Calculated properties

| formula | symmetry | case | method | remark | result | experimental value |
|---|---|---|---|---|---|---|
| Ga2AlIn3S3Se3 | - | 2D sheet | PBEsol | doubtful | IP 5.84 eV | - |
| AlBSb2 | R3m | neutral boron vacancy (V_{B}), supercell size: 28 atoms, reference: pure elements | PBEsol | - | formation energy -1.37 eV | - |
| MoGeSi | I4mm | - | PBEsol | - | DOS within ~0.2 eV of EF 0.141 states/eV per atom | - |
| alpha-GeSe | - | 2D sheet, layer count 2 | LDA | - | IP 4.71 eV | GeSe (orthorhombic layered, Pnma): ionisation energy 5.48 eV (XPS) |
| WC-type WN | - | (11-20) surface, 7.2 Å thick | PBE | - | mean NN distance 2.143 angstrom; vertical distance between the film's topmost and bottommost nuclei 5.605 angstrom; shortest interatomic distance d_min 2.105 angstrom | - |
| BiSbBr6 | C2 | 2D sheet, 1 monolayer | PET-MAD-S 1.6+D3(BJ) (machine-learned potential) | - | cleavage energy Ecl 0.20 J/m^2 | - |
| AgCuAl | P3m1 | (11-20) surface, 7.0 Å film | RPBE | - | DOS within ~0.2 eV of EF 0.274 states/eV per atom | - |
| AlInScN3 | P3m1 | neutral scandium vacancy (V_{Sc}), supercell size: 24 atoms, reference: pure elements | PET-OMat-S (machine-learned potential) | - | formation energy 8.27 eV | - |
| β-Sn3N4 | - | - | HSE06@PBE | - | theoretical min. direct gap 1.292 eV | Sn3N4 (γ, spinel, Fd-3m): band gap 1.55 eV |
| Li3BaGaTe4 | P-43m | neutral Te vacancy, 36-atom cell, from the pure elements | PBEsol | - | formation energy 1.05 eV | - |
| HfMoN2O2 | C2/m | (110) surface, 11.2 Å film | LAK | doubtful: the cells may differ in a second way, such as a distortion that only some of them made, so their differences needn't come from the stated change | theoretical electronic band gap 1.85 eV | - |
| akimotoite (MgSiO3) | - | (0001) surface, 18.3 Å thick | SevenNet-l3i5 (machine-learned potential) | - | surface energy 0.97 J/m^2 | - |